Calculated properties

B2 FeAl by DFT (r2SCAN) => N(E) within ~0.2 eV of E_F 1.417 states/eV per atom, average electron speed at the Fermi level 2.865 10⁵ m/s, spin polarisation in the vicinity of the Fermi level -70.09 %, max. atomic spin moment m_s 1.981 μ_B; vs experimental value: ordered moment = 0 μB (for Fe)
WNb₂ (No. 164), (0001) biaxial strain, ε = +1% by DFT-PBEsol => calculated E_gap 0.00 eV
Pb₂MnHgO₄ (No. 123), 2.5 GPa by DFT-PBE => net magnetization 0.00 μB/atom
Sc₂InGaN₄ (No. 5) by WC (remark: doubtful: it includes the strain energy of another functional's geometry) => formation enthalpy -0.98 eV/atom